| Formula | Symmetry | Method | Remark | Highest Γ-point phonon frequency [cm⁻¹] | experiment |
|---|---|---|---|---|---|
| Lu2(CN2)3 | R32 | r²SCAN | without LO-TO splitting | 2090 | Lu2(CN2)3 (R-3c): highest zone-centre phonon = 2080 cm⁻¹ (infrared) |
| CaMnTeO₆ | P312, trigonal | r2SCAN+U | without LO-TO splitting | 701 | - |
| U₂O(PO₄)₂ (uranium(IV) oxide phosphate) | Cmce, orthorhombic | r2SCAN+U | without LO-TO splitting | 1245 | - |
| CuMnInSe₃ | Cm, monoclinic | r2SCAN+rVV10 | without LO-TO splitting | 235 | - |